DFT results

MPB, on r2SCAN with the gap of HSE06 run on monoclinic ZnMoO4 (C2/m) finished: minimum center-to-center spacing of two waveguides at a wavelength of 450 nm = 736 nm
DFT-HSE06 run on columbite MgNb2O6 finished: E_f = -2.83 eV/atom; vs expt.: formation enthalpy -2576 kJ/mol (powder, DSC heat of reaction of MgO with Nb2O5)
DFT-HSE06 run on orthorhombic CaTa2O4 (Pbcm) finished: computed lowest direct bandgap = 2.63 eV
DFT-HSE06 run on Be2AlVO6 (P-1), temperature: 300, grain: 20 finished: κ_L,c (300 K, BTE, HSE06) = 11.17 W/(m K)
DFT-r2SCAN run on hexagonal BaCd2Sb2 (P63/mmc) finished: net spin moment = 0.00 μB/atom
HSE06 with spin-orbit coupling where it matters, at 300 K run on Ge2SiAs3 (C2/m), carriers: holes finished: valence-band DOS effective mass m_d* from HSE06 = 1.79 m_0
r2SCAN, of the electrons alone, at long wavelengths run on CdZn3S4 (P-43m) finished: birefringence Δn = 0.000, refractive index (RI) = 2.337
HSE06 with spin-orbit coupling run on tetragonal CuI finished: E_g,dir − E_g (HSE06+SOC) = 0.00 eV, SOC-induced band gap narrowing (HSE06) = 0.28 eV
DFT-r2SCAN run on hexagonal DyCuCd (P-62m) finished: V/N = 20.4 Å³/atom
PBEsol, with the gap widened to HSE06's run on InAl4Sb5 (I-4), carriers: holes finished: electronic dielectric constant with a scissor shift to the HSE06 band gap = 10.8, static dielectric constant with the band gap corrected to the HSE06 value = 12.3
DFT-r2SCAN run on orthorhombic Ba4Bi3O11 (Amm2) finished: V/N = 18.3 Å³/atom
r2SCAN+rVV10 run on Tl2CdSiS4 (I-42m) finished: computed lowest direct bandgap = 1.35 eV
DFT-r2SCAN run on rhombohedral Co4Sn6Te3S3 (11-20) (R-3), no spin (remark: may be polar) finished: γ_surf = 0.91 J m⁻²
Boltzmann equation in the hybrid HSE06 run on orthorhombic Bi2Ti2O7 (P212121) finished: relative coherence contribution to the lattice thermal conductivity at room temperature (HSE06) = 70 %, ratio of maximum to minimum directional lattice thermal conductivity at room temperature from the Boltzmann transport equation with HSE06 = 1.14, lattice thermal conductivity along the least conductive direction at room temperature (BTE, HSE06) = 1.29 W/(m K), HSE06 average phonon linewidth-to-frequency ratio at room temperature = 7.0 %, mean phonon thermal conductivity at room temperature from Boltzmann transport with the HSE06 hybrid functional = 1.40 W/(m K)
r2SCAN+rVV10 run on trigonal ordered MgTe0.75S0.25 (P3m1) finished: modulus of rigidity = 14 GPa, tensile modulus = 37 GPa
DFT-r2SCAN run on rhombohedral Pd3BH (R3c) finished: V/N = 11.3 Å³/atom